DFT results

## Sc5RhGa4 (P4/mmm)
r2SCAN meta-GGA results
a: 3.327 Å
unit-cell edge length c: 16.49 Å
density: 5.521 g/cm3
average nearest-neighbour interatomic distance: 2.863 Å
minimum interatomic distance: 2.803 Å

## hexagonal K5AuP2 (P63/mmc)
HSE06 hybrid DFT results
a: 5.674 Å
unit-cell edge length c: 18.76 Å
measured: a = 5.636 Å (single crystal, single-crystal X-ray diffraction)

## monoclinic Y4SiGeTe2 (P2/m)
r2SCAN meta-GGA results
a: 7.347 Å
b lattice parameter: 4.242 Å
unit-cell edge length c: 7.519 Å

## HgZn2SSe2 (Imm2), I substituting for Se (next to 2 Hg and 2 Zn), 1 in 10
r2SCAN meta-GGA results
a: 4.032 Å
b lattice parameter: 4.113 Å
unit-cell edge length c: 17.72 Å
mean dopant-site bond length (CN = 4): 2.943 Å
lattice volume change on a per-atom basis: 3.325 %

## stannite Cu2CdSnS4 (I-42m)
r2SCAN meta-GGA results
a: 5.582 Å
unit-cell edge length c: 10.88 Å
measured: a = 5.586, c = 10.83 Å (298 K)

## monoclinic TaAs2 (C2/m), Al on the As site (Al_As) (8-fold site), on 1 of 32 sublattice sites
r2SCAN meta-GGA results
a: 9.378 Å
b lattice parameter: 3.412 Å
unit-cell edge length c: 7.821 Å
mean dopant-site bond length (CN = 8): 2.900 Å
lattice volume change on a per-atom basis: 0.029 %

## hexagonal LaMn3Ge2 (P63/mmc)
GGA-PBEsol results
a: 4.033 Å
unit-cell edge length c: 14.14 Å
density: 7.483 g/cm3
average nearest-neighbour interatomic distance: 2.505 Å
minimum interatomic distance: 2.379 Å

## trigonal Nb3WSi2C6 (P3m1), Al on the Si site (Al_Si) (site 1 of 2), on 1 of 6 sublattice sites
r2SCAN meta-GGA results
a: 3.257 Å
unit-cell edge length c: 16.72 Å
mean dopant-site bond length (CN = 4): 2.080 Å
lattice volume change on a per-atom basis: 0.713 %

## rhombohedral LaZrN2 (R-3m), C on the N site (C_N), on 1 of 14 sublattice sites
r2SCAN meta-GGA results
a: 3.399 Å
unit-cell edge length c: 17.70 Å
mean dopant-site bond length (CN = 3): 2.317 Å
lattice volume change on a per-atom basis: 0.891 %

## CrB-type ScSi (Cmcm), Fe substituting for Sc, 1 in 14
r2SCAN meta-GGA results
a: 3.955 Å
b lattice parameter: 9.832 Å
unit-cell edge length c: 3.653 Å
mean dopant-site bond length (CN = 7): 2.737 Å
lattice volume change on a per-atom basis: -1.813 %

## triclinic Cd2SSe (P-1), Cl on the Se site (Cl_Se) (site 2 of 2), on 1 of 9 sublattice sites
GGA-PBEsol results
a: 3.893 Å
b lattice parameter: 7.809 Å
unit-cell edge length c: 8.731 Å
mean dopant-site bond length (CN = 6): 2.877 Å
lattice volume change on a per-atom basis: 0.207 %

## hexagonal Mn2Ni3Si (P63/mmc), Cu on the Si site (Cu_Si), on 1 of 6 sublattice sites
r2SCAN meta-GGA results
a: 4.771 Å
unit-cell edge length c: 7.326 Å
mean dopant-site bond length (CN = 6): 2.372 Å
lattice volume change on a per-atom basis: 0.280 %

## monoclinic TeSe2 (C2), Al on the Te site (Al_Te), on 1 of 8 sublattice sites
r2SCAN+D3(BJ) results
a: 7.416 Å
b lattice parameter: 4.223 Å
unit-cell edge length c: 5.328 Å
mean dopant-site bond length (CN = 2): 2.461 Å
lattice volume change on a per-atom basis: -4.273 %

## orthorhombic Ba4SSe3 (Pmmm), Te on the S site (Te_S), on 1 of 4 sublattice sites
r2SCAN meta-GGA results
a: 4.693 Å
b lattice parameter: 6.633 Å
unit-cell edge length c: 9.383 Å
mean dopant-site bond length (CN = 6): 3.417 Å
lattice volume change on a per-atom basis: 1.943 %

## monoclinic Sr2Ga2Al (C2/m), Cu on the Ga site (Cu_Ga) (9-fold site), on 1 of 12 sublattice sites
r2SCAN meta-GGA results
a: 11.42 Å
b lattice parameter: 4.665 Å
unit-cell edge length c: 11.43 Å
mean dopant-site bond length (CN = 2): 2.538 Å
lattice volume change on a per-atom basis: -0.601 %

## ZnTe (P6422), Hg substituting for Zn, 16.7% Hg
HSE06 hybrid DFT results
a: 4.342 Å
unit-cell edge length c: 9.923 Å
mean dopant-site bond length (CN = 4): 2.993 Å
lattice volume change on a per-atom basis: 3.833 %